We ran a hybrid's calculation of manganese's light (HSE06 ΔSCF on r2SCAN+U's structure, scaled to measurement) on CaSnO3 (Pnma) and found that its photon energy of Mn(II) emission is 2.043 eV.